monoclinic PbHfO$_3$ (P2$_1$/m, #11), (010) surface plane, film thickness 6.9 Å | TASK | computed direct gap E$_g$,dir 4.510 eV; vs experimental value: bulk PbHfO3 (perovskite, Pbam): band gap = 3.4 eV (optical measurement)
SiS$_2$, film, in (010) orientation,, thickness ~12 Å, O replacing the outermost S atoms | hybrid DFT (HSE06) | computed direct gap E$_g$,dir 4.279 eV
Ra2Si (Fm-3m) | hybrid DFT (HSE06) (remark: doubtful: the gap is so narrow that the bands may be crossed or inverted) | computed direct gap E$_g$,dir 0.413 eV
hexagonal Na$_2$TaVSe$_4$ (P$\bar{6}$m2, #187) | DFT (r2SCAN) (remark: doubtful: the gap is so narrow that the bands may be crossed or inverted) | computed direct gap E$_g$,dir 0.133 eV
rhombohedral Mg$_3$Bi$_2$ (R$\bar{3}$c, #167), (0001) surface plane, film thickness 11.5 Å | DFT (r2SCAN) | computed direct gap E$_g$,dir 0.882 eV
orthorhombic TlCuHfS$_3$ (Cmcm, #63) | DFT (PBEsol) | computed direct gap E$_g$,dir 0.715 eV
trigonal TlCdSbBr$_6$ (P312, #149), (11$\bar{2}$0) surface plane, film thickness 14.3 Å | DFT-LDA | computed direct gap E$_g$,dir 2.822 eV
Rb$_2$PBr$_5$, film, in (100) orientation,, ≈12-Å-thick layer with the outermost Br substituted by I, indices in the ordered crystal's lattice basis | hybrid DFT (HSE06) | computed direct gap E$_g$,dir 2.899 eV
RbAu2AsS4 (I222) | GAM | computed direct gap E$_g$,dir 1.871 eV
monoclinic CsBC$_2$F$_8$ (P2$_1$/m, #11), (010) surface plane, film thickness 3.8 Å | hybrid DFT (HSE06) | computed direct gap E$_g$,dir 7.232 eV
monoclinic W$_2$Mo$_3$S$_5$Se$_5$ (Cm, #8) | HSE06+D3(BJ) | computed direct gap E$_g$,dir 2.100 eV
rhombohedral Cs$_4$BeP$_2$ (R$\bar{3}$m, #166) | HLE17 | computed direct gap E$_g$,dir 2.119 eV
monoclinic ScSbO$_4$ (P2$_1$/c, #14), (001) surface plane, film thickness 13.2 Å | DFT-LDA | computed direct gap E$_g$,dir 2.113 eV
tetragonal Cs$_2$CuAuI$_6$ (I4/mmm, #139), (100) surface plane, film thickness 4.0 Å | hybrid DFT (HSE06) | computed direct gap E$_g$,dir 1.182 eV
trigonal K$_3$Cl$_2$I (P$\bar{3}$m1, #164), (11$\bar{2}$0) surface plane, film thickness 6.9 Å | N12-SX | computed direct gap E$_g$,dir 4.267 eV
K2HOCl (P21/m), (010) surface, 8.3 Å film | DFT (r2SCAN) | computed direct gap E$_g$,dir 4.190 eV
triclinic InClBr$_2$ (P1, #1), isolated sheet, 1L | HSE06+D3 | computed direct gap E$_g$,dir 4.581 eV
rhombohedral SiC (R3m, #160), isolated sheet, 1L | r2SCAN+rVV10 | computed direct gap E$_g$,dir 2.905 eV; vs experimental value: bulk SiC (cubic, F-43m): smallest direct gap = 6.0 eV (300 K)
monoclinic Ga$_3$PAs$_2$ (C2, #5), (100) surface plane, film thickness 11.8 Å | hybrid DFT (HSE06) | computed direct gap E$_g$,dir 1.635 eV
orthorhombic Sn$_2$Se$_3$ (Pnma, #62), (010) surface plane, film thickness 4.0 Å | HSE03 | computed direct gap E$_g$,dir 2.582 eV
trigonal Pb$_2$CdSTe$_2$ (P$\bar{3}$m1, #164), (10$\bar{1}$0) surface plane, film thickness 11.3 Å | HISS+SOC | computed direct gap E$_g$,dir 0.887 eV
orthorhombic TlI$_3$ (Pnma, #62), (010) surface plane, film thickness 15.5 Å | hybrid DFT (HSE06) | computed direct gap E$_g$,dir 2.494 eV
Cd2HgZn2S5 (Cm), (010) surface, 4.0 Å film | r2SCAN+D3(BJ)-ATM | computed direct gap E$_g$,dir 2.388 eV
MgZnTe2 (Pnma), (100) surface, 11.2 Å film | N12-SX | computed direct gap E$_g$,dir 2.145 eV